| crystal | space group | case | method | remark | result | expt. |
|---|---|---|---|---|---|---|
| Pt$_2$BP$_7$F$_{24}$ | R3m | - | HSE06 with spin-orbit coupling | - | spin splitting at the bottom of the conduction band with the HSE06 hybrid functional 0.000 meV; HSE06 linear spin-splitting constant α$_{CBM}$ 0.01 eV Å; HSE06 Rashba fraction of the CBM spin texture 0.00 %; HSE06 VBM valley splitting 0.000 meV; difference between the minimum direct gap and the fundamental gap (HSE06+SOC) 0.05 eV | - |
| Cs2GeCl4 | P21212 | (101) surface | r2SCAN+rVV10 | - | E$_{surf}$ 0.2 J m⁻² | - |
| Ti$_2$Ta$_3$W$_2$N$_8$ | P6$_3$/mmc | - | r2SCAN | the magnetic order is undecided | highest magnetic moment on any atom 0.40 μ_B; net magnetization 0.00 T; Fermi-level spin polarization magnitude 0.00 %; energy by which FM order is favored over the best competing order 0.0 meV per magnetic atom | - |
| Ba$_2$ZnSb$_2$ | Ibam | - | r2SCAN+rVV10 | - | mean atomic volume 36 Å³ per atom | volume = 35.37 Å³/atom (200 K, diffraction) |
| Na$_3$GaO(O$_2$)$_2$ | P$\bar{1}$ | - | HSE06 | - | calculated band-gap energy 4.4 eV | - |
| orthorhombic MgSiN$_2$ | Pna2$_1$ | (010) face | r2SCAN | - | E$_{surf}$ 2.2 J m⁻² | - |
| Ni5Pt2Ge | Immm | - | r2SCAN | - | mean atomic volume 12 Å³ per atom | - |
| InAlTe2 | P63mc | - | HSE06 | - | formation energy per atom -0.5 eV/atom | - |
| Gd$_4$Cu$_2$O | I4/mmm | - | r2SCAN | - | rigidity modulus 26 GPa; Young's modulus (Y) 71 GPa | - |
| Cs4Pr6OsI13 | C2/m | - | r2SCAN+rVV10 | - | calculated density 5.00 g/cm^3; energy relative to competing phases -14 meV/atom | - |
| Ba2YTaO6 | Fm-3m | ion: O, by: vacancy, directions: 1 | a search for hops corrected in HSE06 (with a learned potential, which alone relaxed some or all structures) | - | O vacancy migration barrier along the lowest-energy path (HSE06) 1.03 eV | - |
| Hg$_3$As$_4$O$_{12}$I$_2$ | P$\bar{1}$ | - | HSE06 | - | calculated E$_g$^dir 2.14 eV; calculated E$_g$^SOC 1.84 eV | - |
| Sr$_4$Zn$_3$Al$_3$Si$_{17}$ | R3c | (10$\bar{1}$0) face | r2SCAN | perhaps lowered by a distortion | E$_{surf}$ 0.9 J m⁻² | - |
| BaCN$_2$ | R$\bar{3}$c | NM calculation | r2SCAN | - | calculated density 3.68 g/cm^3; cohesive energy E$_c$ 5.69 eV/atom | BaCN2 (orthorhombic, Pn21a or Pnma): density = 3.11 g/cm³ (single crystal, X-ray density, X-ray diffraction) |
| Zn2PI | I-42d | - | HSE06 | - | calculated E$_g$^dir 2.84 eV; calculated E$_g$^SOC 2.68 eV | - |
| CsCa$_3$SiAs | P4/nmm | - | r2SCAN | - | formation energy per atom -0.7 eV/atom | - |
| YAgBr$_4$ | Cmmm | - | HSEsol | - | formation energy per atom -1.5 eV/atom | - |
| CuAs2O4 | P42/mbc | (110) surface | r2SCAN+U+rVV10 | - | ionization potential (IP) 6.4 eV | - |
| W$_3$Te$_2$Se$_4$ | Cm | - | r2SCAN | - | rigidity modulus 22 GPa; Young's modulus (Y) 53 GPa | - |
| Al$_5$Si$_{18}$C$_{20}$PN$_4$ | P1 | (1$\bar{2}$1) face | r2SCAN | may be polar | E$_{surf}$ 3.4 J m⁻² | - |
| Ti4SiB7 | P-3m1 | - | r2SCAN | - | mean atomic volume 9 Å³ per atom | - |
| Rb$_4$Ba$_4$TiNb$_2$WO$_{15}$(O$_2$) | P1 | - | r2SCAN | - | rigidity modulus 24 GPa; Young's modulus (Y) 62 GPa | - |
| LiAlO$_2$ | C2/c | - | HSE06 | - | calculated band-gap energy 8.3 eV | - |
| LiSi$_2$P$_3$ | Cmc2$_1$ | - | r2SCAN | - | rigidity modulus 39 GPa; Young's modulus (Y) 99 GPa | - |
| Ba$_2$LaBO$_5$ | I4/mcm | (211) face | r2SCAN | perhaps lowered by a distortion | E$_{surf}$ 0.4 J m⁻² | - |
| Sr3Si2O7 | P21/c | - | r2SCAN | - | calculated density 3.90 g/cm^3; energy relative to competing phases 7 meV/atom; cohesive energy E$_c$ 6.16 eV/atom | - |
| MgBeSi$_2$O$_3$N$_2$ | P6$_3$/mmc | - | r2SCAN+rVV10 | - | E$_{ST}$(h⁺) 1.03 eV; hole polaron level depth (ε$_{pol}$ − E$_{VBM}$) 2.14 eV | - |
| WAl$_{12}$ | Im$\bar{3}$ | - | PBEsol | - | calculated density 3.94 g/cm^3; energy relative to competing phases 3 meV/atom; D(E$_F$) 0.28 per eV per atom | density = 3.88 g/cm³ (cubic) |
| H$_2$SiCO | P4/m | - | G₀W₀@r2SCAN | - | calculated smallest vertical QP gap minus fundamental QP gap (G₀W₀ without e–h interaction) 0.07 eV | - |
| Mo4MnSiB2 | I4/mcm | - | r2SCAN | - | calculated density 8.37 g/cm^3; energy relative to competing phases -6 meV/atom; cohesive energy E$_c$ 5.81 eV/atom; D(E$_F$) 0.53 per eV per atom | - |
| MnNb3O6 | C2/m | - | r2SCAN | - | highest magnetic moment on any atom 4.26 μ_B; net magnetization 0.00 T; energy by which FM order is favored over the best competing order -18 meV per magnetic atom | - |
| K11La9H2O18 | C2/m | - | r2SCAN | - | net magnetic moment μ 0.0 μB per atom | - |